crystal; symmetry; system; theory; remark; result; experiment
chalcopyrite copper indium disulfide; I-42d; -1.5% biaxial strain parallel to (001); SOGGA; -; "E_strain 2.227 meV per atom; average in-plane stress (tensile positive) -1.108 GPa"; -
10H-carborundum; P3m1; +1% biaxial strain parallel to (10-10); PET-OMat-S (machine-learned potential); -; "E_strain 3.426 meV per atom; average in-plane stress (tensile positive) 5.128 GPa"; -
tetragonal SnZr; P4/mmm; -; BEEF-vdW; -; formation energy from the elements -0.37 eV per atom; -
orthorhombic Cu2GaNi2Zr; Imm2; -0.5% biaxial strain parallel to (001); DFT (PBEsol); without LO-TO splitting; top zone-centre optical mode 378 cm-1; -
tetragonal CuGaV2; P4/mmm; -; r2SCAN meta-GGA; -; "ρ0λ within the basal plane 6.837 10⁻¹⁶ Ω m²; c-axis resistivity scaling figure of merit (ρ0λ) 12.89 10⁻¹⁶ Ω m²"; -
rhombohedral CaCl6Na2Pb; R3; -; vdW-DF3-opt1; -; formation energy from the elements -1.98 eV per atom; -
cubic AlIrMgTi; F-43m; +2.4% biaxial strain parallel to (001), zero out-of-plane strain; DFT (PBEsol); -; "E_strain 16.75 meV per atom; average in-plane stress (tensile positive) 7.265 GPa"; -
orthorhombic ordered Ba0.75Ca0.25S; Cmmm; -; PET-OMAD-S (machine-learned potential); -; formation energy from the elements -2.09 eV per atom; -
tetragonal MgMoTi2; P4/mmm; -; r2SCAN meta-GGA; -; calculated band-gap energy 0.00 eV; -
trigonal ordered ZrTe1.75Se0.25; P3m1; -; DFT-LDA; -; N(E) within ~0.4 eV of EF 0.304 states/eV per atom; -
tetragonal AlGa2Zr; P4/mmm; -; MS-B86bl; -; N(E) within ~0.2 eV of EF 0.460 states/eV per atom; -
InGa5BAs7; R3m; +3% uniaxial strain along [0001]; HISS; -; mean atomic volume 22.3 Å3/atom; -
triclinic Au2BrClSe2; P1; -; DFT-LDA; doubtful: it includes the strain energy of another functional's geometry; mixing energy relative to AuSeCl and AuSeBr in the P-1 structure 0.233 meV per atom; -
trigonal CdSe2Sn2Te; P3m1; -; BEEF-vdW; -; formation energy from the elements -0.40 eV per atom; -
CdHgSe2; Cm; -1.5% biaxial strain in the (001) plane; B3PW91; -; calculated lowest direct band-gap energy E_dir 0.894 eV; -
MoPt2-type Pt2V; -; -1.5% biaxial strain parallel to (010); r2SCAN+SOC; -; mean atomic volume 14.2 Å3/atom; unstrained Pt2V (Immm): volume = 14.39 Å³/atom (diffraction)
Fe3Co4Ge; P4/mmm; at 8 GPa; r2SCAN meta-GGA; -; mean atomic volume 11.1 Å3/atom; -
Sc2SbBi; P63/mmc; at 4 GPa; DFT-LDA; -; N(E) within ~0.2 eV of EF 0.236 states/eV per atom; -
trigonal Br6IrK2Li; P-3m1; -; PET-OMat-S (machine-learned potential); -; lowest q = 0 optical phonon frequency ν_opt (minus sign if imaginary) -30.03 cm-1; -
orthorhombic lanthanum scandium oxide; -; uniaxial strain ε = +1.2% along [010]; GW (G0W0@r2SCAN); -; calculated lowest direct band-gap energy E_dir 6.595 eV; unstrained LaScO3 (Pnma): band gap = 6.0 eV (onset of optical conductivity)
trigonal Cl3KRb2; P-3m1; -; DFT (PBEsol); -; "harmonic mean of the directional hole effective masses 1.620 m_0; Hill shear modulus 8.85 GPa; Hill-averaged Young's modulus 22.67 GPa; elastic stiffness coefficient c11 28.27 GPa; elastic stiffness coefficient c12 9.65 GPa"; -
cubic NiScSn; F-43m; -; WC; -; "N(E) within ~0.2 eV of EF 1.070 states/eV per atom; mean Fermi speed 2.838 10⁵ m/s"; -
Au5Ag; P-62m; -; r2SCAN meta-GGA; -; "unit-cell edge length a 5.018 Å; unit cell dimension c 4.819 Å; mass per unit volume 17.26 g/cm3; average nearest-neighbor distance 2.897 Å; distance from gold to the closest atom in its first coordination shell 2.896 Å; distance from gold to the furthest atom in its first coordination sphere 2.934 Å"; -
Mg6IrAg2; P-3m1; -; BEEF-vdW; -; mean atomic volume 19.0 Å3/atom; -
rhombohedral EuHO; R-3m; -4.5% biaxial strain parallel to (0001); DFT (PBEsol); without LO-TO splitting; top zone-centre optical mode 969 cm-1; -
Al4P2AsSb; R3m; -; r2SCAN meta-GGA; -; "lowest q = 0 optical phonon frequency ν_opt (minus sign if imaginary) 54.48 cm-1; average κL at 300 K 35.96 W/mK; lattice thermal conductivity perpendicular to the c axis at 300 K 44.48 W/mK; average κL at 300 K (isotopically pure) 36.47 W/mK"; -
hexagonal lead monotelluride (PbTe); P6_3/mmc; [11-20] axis strained by +1.6%, remaining dimensions unchanged; SevenNet-l3i5 (machine-learned potential); without LO-TO splitting; top zone-centre optical mode 95 cm-1; unstrained PbTe (rocksalt, Fm-3m): highest zone-centre phonon = 31.46 cm⁻¹ (296 K, inelastic neutron scattering)
InCrO2; R-3m; +0.5% biaxial strain in the (11-20) plane; MACE-MPA-0 (machine-learned potential); -; "E_strain 0.653 meV per atom; average in-plane stress (tensile positive) 1.531 GPa"; -
monoclinic ordered Cd0.4Zn0.6O; Cm; [100] axis strained by +2.4%, remaining dimensions unchanged; DFT (PBEsol); doubtful: the gap is so narrow that the bands may be crossed or inverted; calculated lowest direct band-gap energy E_dir 0.050 eV; Cd0.4Zn0.6O (alloy, wurtzite, P63mc): optical gap = 2.95 eV (direct, electrodeposited polycrystalline film, optical transmission)
rhombohedral Pb3Se2Sn2Te3; R3m; -; HSE06 hybrid DFT; -; calculated band-gap energy 0.56 eV; -
cubic Ag7Ir; Fm-3m; -; rMS-RPBEl; -; N(E) within ~0.2 eV of EF 0.414 states/eV per atom; -
tetragonal Ag2GeMgS4; I-42m; -; DFT-LDA; -; formation energy from the elements -0.60 eV per atom; -